Simulation summary

We ran GGA-PBEsol on Li3NbO4 in C2/m and found that its cell parameter a is 9.773 angstrom, its cell length b is 3.033 angstrom, its lattice parameter c is 5.087 angstrom, its ρ_calc is 4.008 g/cc, its average nearest-neighbor distance is 1.985 angstrom and its cell angle beta (conventional cell) is 102.3 deg.
We ran r²SCAN on Mg3TiRh4 in P4/mmm (+3.6% [001] uniaxial strain) and found that its cell parameter a is 4.291 angstrom, its lattice parameter c is 6.432 angstrom, its ρ_calc is 7.465 g/cc, its average nearest-neighbor distance is 2.664 angstrom, its distance from magnesium to the closest atom in its first coordination shell is 2.645 angstrom and its longest Mg bond length in the first coordination shell is 2.718 angstrom.
We ran HSE on NaNbO3 in P4mm and found that its cell parameter a is 3.902 angstrom, its lattice parameter c is 4.050 angstrom, its ρ_calc is 4.414 g/cc, its average nearest-neighbor distance is 2.022 angstrom, its distance from oxygen to the closest atom in its first coordination shell is 1.823 angstrom and its longest O bond length in the first coordination shell is 1.965 angstrom. In experiments on NaNbO3 (orthorhombic, Pbcm), the density is 4.55 g/cm³.
When GaCoF6 in R-3 is calculated with r²SCAN, the cell parameter a is 4.923 angstrom, the lattice parameter c is 13.22 angstrom, the ρ_calc is 4.355 g/cc, the average nearest-neighbor distance is 1.899 angstrom, the distance from gallium to the closest atom in its first coordination shell is 1.897 angstrom and the longest Ga bond length in the first coordination shell is 1.897 angstrom.
When BaSrLaFeO6 in F-43m is calculated with GGA-PBEsol (remark: not the ground state), the cell parameter a is 8.279 angstrom, the ρ_calc is 6.036 g/cc and the average nearest-neighbor distance is 2.111 angstrom.
When Cu2MnGeSe4 in Pmn21 is calculated with r²SCAN, the cell parameter a is 7.986 angstrom, the cell length b is 6.832 angstrom, the lattice parameter c is 6.554 angstrom, the ρ_calc is 5.299 g/cc and the average nearest-neighbor distance is 2.414 angstrom. Experiment gives it a = 7.996 Å (on the paper's own axes) and a density of 5.26 g/cm³ (orthorhombic, calculated from lattice parameters).
We ran r²SCAN on InGa3PBi3 in Pmm2 and found that its cell parameter a is 4.362 angstrom, its cell length b is 8.882 angstrom, its lattice parameter c is 6.207 angstrom, its ρ_calc is 6.779 g/cc and its average nearest-neighbor distance is 2.608 angstrom.
When C10H6Br2AgI4N2 in P-1 (1 GPa) is calculated with r2SCAN+D3(BJ), the cell parameter a is 6.594 angstrom, the cell length b is 8.573 angstrom, the lattice parameter c is 8.468 angstrom, the ρ_calc is 3.630 g/cc, the average nearest-neighbor distance is 1.473 angstrom and the distance from bromine to the closest atom in its first coordination shell is 2.622 angstrom.
We ran r2SCAN+D3(BJ) on AuCl3 in P21/c (4 GPa) and found that its cell parameter a is 6.011 angstrom, its cell length b is 10.42 angstrom, its lattice parameter c is 5.888 angstrom, its ρ_calc is 5.756 g/cc, its average nearest-neighbor distance is 2.278 angstrom and its distance from gold to the closest atom in its first coordination shell is 2.258 angstrom. When AuCl3 (P21/c) is measured, a = 6.57, b = 11.04, c = 6.44 Å (X-ray cell quoted from Acta Cryst. 11, on the paper's own axes). When AuCl3 (P21/c) at ambient pressure is measured, the density is 4.7 g/cm³.
When orthorhombic Ta3N5 (+1.5% [001] uniaxial strain) is calculated with r²SCAN, the cell parameter a is 3.860 angstrom, the cell length b is 10.26 angstrom, the lattice parameter c is 10.46 angstrom, the ρ_calc is 9.828 g/cc, the average nearest-neighbor distance is 1.997 angstrom and the distance from nitrogen to the closest atom in its first coordination shell is 1.952 angstrom. As measured, Ta3N5 (Cmcm) has a = 3.886, b = 10.212, c = 10.262 Å (diffraction, on the paper's own axes). As measured, unstrained Ta3N5 (Cmcm) has a density of 9.85 g/cm³.
When ScGa2AlN4 in Pm (at 4 GPa) is calculated with r²SCAN, the cell parameter a is 5.169 angstrom, the cell length b is 3.223 angstrom, the lattice parameter c is 5.599 angstrom, the ρ_calc is 4.761 g/cc, the average nearest-neighbor distance is 1.919 angstrom and the distance from gallium to the closest atom in its first coordination shell is 1.907 angstrom.
We ran r2SCAN+rVV10 on MoS3 in Pnma and found that its cell parameter a is 14.93 angstrom, its cell length b is 4.419 angstrom, its lattice parameter c is 5.916 angstrom, its ρ_calc is 3.271 g/cc, its average nearest-neighbor distance is 2.184 angstrom and its distance from sulfur to the closest atom in its first coordination shell is 2.104 angstrom.
When B10N8AsP in C222 is calculated with r²SCAN, the cell parameter a is 3.829 angstrom, the cell length b is 19.26 angstrom, the lattice parameter c is 3.829 angstrom, the ρ_calc is 3.836 g/cc and the average nearest-neighbor distance is 1.637 angstrom.
When YPd6Sb in P4/mmm (+2.4% uniaxial strain along [001]) is calculated with r²SCAN, the cell parameter a is 5.663 angstrom, the lattice parameter c is 4.195 angstrom, the ρ_calc is 10.48 g/cc, the average nearest-neighbor distance is 2.820 angstrom, the distance from yttrium to the closest atom in its first coordination shell is 2.831 angstrom and the longest Y bond length in the first coordination shell is 2.911 angstrom.
We ran HSE on In5AlAs2P4 in P1 and found that its cell parameter a is 7.195 angstrom, its cell length b is 7.196 angstrom, its lattice parameter c is 7.994 angstrom, its ρ_calc is 4.736 g/cc, its average nearest-neighbor distance is 2.489 angstrom and its distance from arsenic to the closest atom in its first coordination shell is 2.470 angstrom.
We ran r2SCAN+rVV10 on NbMoTe4 in Amm2 (+0.8% [100] uniaxial strain) and found that its cell parameter a is 3.686 angstrom, its cell length b is 13.84 angstrom, its lattice parameter c is 6.243 angstrom, its ρ_calc is 7.293 g/cc, its average nearest-neighbor distance is 2.741 angstrom and its distance from niobium to the closest atom in its first coordination shell is 2.784 angstrom.
We ran r²SCAN on SrAg2Si2 in I4/mmm and found that its cell parameter a is 4.390 angstrom, its lattice parameter c is 10.48 angstrom, its ρ_calc is 5.913 g/cc, its average nearest-neighbor distance is 2.646 angstrom, its distance from silver to the closest atom in its first coordination shell is 2.635 angstrom and its longest Ag bond length in the first coordination shell is 2.635 angstrom. In experiments on SrAg2Si2 (I4/mmm), a = 4.383, c = 10.464 Å (X-ray powder diffraction) and the density is 5.94 g/cm³ (ThCr2Si2 type, X-ray density, X-ray diffraction).
We ran r2SCAN+D3(BJ) on CuSe2Br6 in P-1 (at 1 GPa) and found that its cell parameter a is 3.982 angstrom, its cell length b is 7.576 angstrom, its lattice parameter c is 8.692 angstrom, its ρ_calc is 4.689 g/cc, its average nearest-neighbor distance is 2.355 angstrom and its Cu-site bond length averaged over the 4 nearest neighbours is 2.423 angstrom.
We ran GGA-PBEsol on Zr4CrCN4 in Imm2 and found that its cell parameter a is 3.184 angstrom, its cell length b is 4.538 angstrom, its lattice parameter c is 15.79 angstrom, its ρ_calc is 7.060 g/cc and its average nearest-neighbor distance is 2.204 angstrom.
When Ti2Pt3S3Se7 in P3m1 is calculated with r2SCAN+D3(BJ), the cell parameter a is 3.608 angstrom, the lattice parameter c is 27.82 angstrom, the ρ_calc is 7.043 g/cc, the average nearest-neighbor distance is 2.482 angstrom, the distance from titanium to the closest atom in its first coordination shell is 2.450 angstrom and the longest Ti bond length in the first coordination shell is 2.583 angstrom.
When Fe2CoNi in P4/mmm (-1.5% (110) biaxial strain) is calculated with GGA-PBEsol, the cell parameter a is 2.870 angstrom, the lattice parameter c is 5.227 angstrom, the ρ_calc is 8.850 g/cc, the average nearest-neighbor distance is 2.391 angstrom, the distance from iron to the closest atom in its first coordination shell is 2.390 angstrom and the longest Fe bond length in the first coordination shell is 2.870 angstrom.
When rock-salt PbSe in Fm-3m (at 2 GPa) is calculated with r²SCAN, the cell parameter a is 6.106 angstrom, the ρ_calc is 8.351 g/cc, the average nearest-neighbor distance is 3.053 angstrom and the Pb-site bond length averaged over the 6 nearest neighbours is 3.053 angstrom. Measurements on PbSe (clausthalite, Fm-3m) at ambient pressure find a density of 8.1 g/cm³ (288 K). Measurements on PbSe (halite, Fm-3m) at ambient pressure find a = 6.124 Å (298 K).
When Sn4SiGe3 in R3m (+0.75% uniaxial strain along [0001]) is calculated with r²SCAN, the cell parameter a is 4.299 angstrom, the lattice parameter c is 42.87 angstrom, the ρ_calc is 5.233 g/cc, the average nearest-neighbor distance is 2.596 angstrom, the distance from silicon to the closest atom in its first coordination shell is 2.578 angstrom and the longest Si bond length in the first coordination shell is 2.620 angstrom.
We ran r²SCAN on Au3Mg4 in I4/mmm and found that its cell parameter a is 3.535 angstrom, its lattice parameter c is 20.72 angstrom, its ρ_calc is 8.828 g/cc, its average nearest-neighbor distance is 2.778 angstrom, its distance from gold to the closest atom in its first coordination shell is 2.716 angstrom and its longest Au bond length in the first coordination shell is 3.535 angstrom.